{"compound": "Co₂NiSn₃", "space_group": "C2/m", "method": "BEEF-vdW", "average volume per atom [Å3/atom]": 16.9}
{"compound": "Cu2PbTe3", "space_group": "Imm2", "method": "r²SCAN", "average volume per atom [Å3/atom]": 29.8}
{"compound": "tetradymite-type Bi₂Te₂Se", "space_group": "R-3m", "system": "-1.5% [1-100] uniaxial strain", "method": "LDA", "average volume per atom [Å3/atom]": 31.0}
{"compound": "PbMgSnSe3", "space_group": "Imm2", "method": "HSE06", "average volume per atom [Å3/atom]": 25.9}
{"compound": "Mg₃ZnSe₂Te₂", "space_group": "R3m", "method": "PBEsol", "average volume per atom [Å3/atom]": 28.3}
{"compound": "pyrite-type SiN₂", "system": "biaxially strained by +2.4% in the (001) plane", "method": "LDA", "average volume per atom [Å3/atom]": 7.5}
{"compound": "Cd₃SnSeTe₃", "space_group": "P4/mmm", "method": "HSEsol", "average volume per atom [Å3/atom]": 26.8}
{"compound": "BiGaO₃", "space_group": "Cm", "system": "under 6 GPa pressure", "method": "r²SCAN+D3(BJ)-ATM", "average volume per atom [Å3/atom]": 12.1}
{"compound": "TaAuAl", "space_group": "P6₃/mmc", "method": "LDA", "average volume per atom [Å3/atom]": 16.0}
{"compound": "FeRhCoSi", "space_group": "F-43m", "system": "-2% uniaxial strain along [001]", "method": "rev-vdW-DF2", "average volume per atom [Å3/atom]": 12.0}
{"compound": "zinc blende CdSe", "method": "bond-order (force field)", "average volume per atom [Å3/atom]": 27.6, "measured": "CdSe (P63mc): volume = 28.05 Å³/atom (diffraction)"}
{"compound": "ZrTi₂O", "space_group": "Cmmm", "method": "BLYP", "average volume per atom [Å3/atom]": 15.5}
{"compound": "Ba₂V₃O₉", "space_group": "P2₁", "system": "biaxially strained by +1% in the (001) plane", "method": "r²SCAN", "average volume per atom [Å3/atom]": 15.1, "measured": "unstrained Ba2V3O9 (P21): volume = 14.70 Å³/atom (diffraction)"}
{"compound": "Sr₂PtH₄", "space_group": "I4/mmm", "method": "SevenNet-l3i5 (machine-learned potential)", "average volume per atom [Å3/atom]": 15.0}
{"compound": "LaNi2Al3", "space_group": "P6/mmm", "method": "HSE12s", "average volume per atom [Å3/atom]": 16.8, "measured": "LaNi2Al3 (Cmcm): volume = 17.06 Å³/atom (diffraction)"}
{"compound": "IrAlCu6", "space_group": "P4/mmm", "method": "PBEsol", "average volume per atom [Å3/atom]": 12.0}